DFT results

formula; symmetry; system; theory; remark; result; experiment
ordered Hg0.2Zn0.8Te; R3m; [1-100] axis strained uniaxially by +1.5%; vdW-DF-C09; -; atomic volume 29.3 Å^3/atom; -
ordered Mg0.5Hg0.5Te; P3m1; 3 GPa; DFT-r2SCAN; -; dilatation ΔV/V -6.451 %; -
LiVF6; C2/m; -2.4% uniaxial strain along [001]; DFT-r2SCAN; -; "first-shell V bond distance (max.) 1.781 Å; strain averaged over the two transverse directions 0.189 %"; -
antiperovskite Co3MgC; Pm-3m; -; DFT-PBEsol; -; atomic volume 10.4 Å^3/atom; -
LaYGaSi; Amm2; -; DFT-r2SCAN; -; "electron-phonon coupling constant λ 0.464; electronic MFP λe (T = 300 K) 3.097 nm"; -
BaMgPH; P6_3mc; -; EV93; -; calculated lowest direct bandgap 2.050 eV; -
AuAlS2; R-3m; -; HSE06+D3(BJ); -; calculated lowest direct bandgap 3.019 eV; -
ZrSn2S3Se3; P3m1; -; rVV10; -; "Voigt–Reuss–Hill shear modulus 20.44 GPa; VRH Young's modulus 51.60 GPa; C11 106.8 GPa; C12 29.75 GPa; C13 16.02 GPa"; -
Li2RhO2F; P-3m1; -; rSCAN; doubtful: it includes the strain energy of another functional's geometry; enthalpy of formation -1.94 eV atom⁻¹; -
ordered Cu2Al0.5Ga0.5S3; Cm; -1.2% biaxial strain parallel to (001); PET-OMAD-S (machine-learned potential); -; "strain energy per atom 2.073 meV atom⁻¹; ⟨σ∥⟩ (tension positive) -1.604 GPa"; -
Ti3Se2S4; C2/m; -; r²SCAN+D3(BJ); -; "mean density of states in a window of roughly ±0.4 eV centred on EF 0.214 states/eV per atom; highest phonon frequency at q = 0 for the cell used in the calculation 364.9 cm⁻¹; alloy formation enthalpy from the P-3m1 parent compounds TiSe2 and TiS2 2.542 meV atom⁻¹"; -
MgSnZn2Te4; I-4; -; DFT-r2SCAN; -; "mass density 4.828 g cm⁻³; average nearest-neighbor distance 2.731 Å; length of lattice vector a 6.569 Å; c lattice constant 12.50 Å; average of the 4 shortest interatomic distances from the Mg site 2.828 Å"; -
VSnS2Se2; P-3m1; +2% biaxial strain parallel to (0001); rVV10; -; "length of lattice vector a 3.691 Å; c lattice constant 11.60 Å; mass density 4.752 g cm⁻³; average nearest-neighbor distance 2.595 Å; shortest S–neighbor distance in the first coordination shell 2.612 Å; first-shell S bond distance (max.) 2.612 Å"; -
Li2Bi2O2SSe; P4mm; -; HISS; -; calculated E_gap 2.44 eV; -
BaSnF6; R-3m; +2% strain along the [11-20] axis, no transverse cell relaxation; SevenNet-0 (machine-learned potential); -; "strain energy per atom 1.282 meV atom⁻¹; uniaxial stress (tension positive) 1.215 GPa"; -
ordered Cd0.4Zn0.6S; I-4m2; -; WC; -; calculated E_gap 1.37 eV; -
ordered Sn0.4Ge0.6S0.2Se0.8; R3m; -; DFT-HSE06; -; atomic volume 24.6 Å^3/atom; -
Li3AgCl4; I-42m; -; LMBJ; doubtful; hole effective mass (harmonic mean over directions) 5.186 m0; -
A15 Ta3Sn; -; -; mBEEF; -; atomic volume 17.9 Å^3/atom; volume = 18.36 Å³/atom (diffraction)
Pd4Ni; I4/mmm; -; DFT (LDA); -; "mean density of states in a window of roughly ±0.2 eV centred on EF 1.807 states/eV per atom; degree of spin polarisation around EF -34.00 %; highest spin magnetic moment among all atomic sites 0.814 μB"; -
Cs2TlCl5; I4mm; -; DFT-PBEsol; -; electron effective mass m* 0.61 m0; -
ordered Mg0.5Hg0.25Zn0.25Te; P-4m2; -; DFT-r2SCAN; -; enthalpy of formation -0.70 eV atom⁻¹; -
Cd4MnSe2Te3; Imm2; -; DFT-PBEsol; not the ground state; K0 46 GPa; -
B3N2As; C222; same cell size and shape as B3N2P; GW (G₀W₀@r²SCAN); -; calculated lowest direct bandgap 1.620 eV; -
LaLuCu2O2Te2; P4mm; -; DFT-r2SCAN; -; enthalpy of formation -1.99 eV atom⁻¹; -
Be2Ge2PBiAs2; C2; -; DFT-r2SCAN; -; "mass density 5.481 g cm⁻³; average nearest-neighbor distance 2.280 Å; length of lattice vector a 12.31 Å; lattice constant b 5.513 Å; c lattice constant 5.520 Å; conventional unit cell angle β 116.6 deg"; -
Pt2S2SeTe; Pm; +2.25% shear strain between [010] and [100]; LAK; -; mean density of states in a window of roughly ±0.2 eV centred on EF 0.130 states/eV per atom; -
MgGeO3; P2_1/m; -; DFT (LDA); doubtful: it includes the strain energy of another functional's geometry; enthalpy of formation -2.38 eV atom⁻¹; MgGeO3 (phase not stated): formation enthalpy = -1208.3 kJ/mol (298 K)
VTaCSe2; P3m1; +1.5% biaxial strain parallel to (11-20), zero out-of-plane strain; r²SCAN+SOC; -; mean density of states in a window of roughly ±0.2 eV centred on EF 0.231 states/eV per atom; -
ordered Mg0.5Zn0.5PbBr4; C2/m; [010] axis strained uniaxially by -4.5%; optB88-vdW; -; lowest zone-centre optic mode frequency (negative when imaginary) 26.02 cm⁻¹; -
La2Ni2Al; Immm; -; DFT-PBEsol; -; Debye characteristic temperature from elastic data 231.5 K; -
GaB2P3; P3m1; -; DFT-HSE06; -; atomic volume 14.3 Å^3/atom; -